First-principles data

Crystal, Space group, Theory, Cell volume per atom [Å^3/atom], measured
HfGeO4 (hafnium germanate), P21/m, MACE-MPA-0+D3(BJ) (machine-learned potential), 11.2, HfGeO4 (I41/a): volume = 10.34 Å³/atom (diffraction)
Bi4AsTe4I, C2/m, SevenNet-0 (machine-learned potential), 35.8, -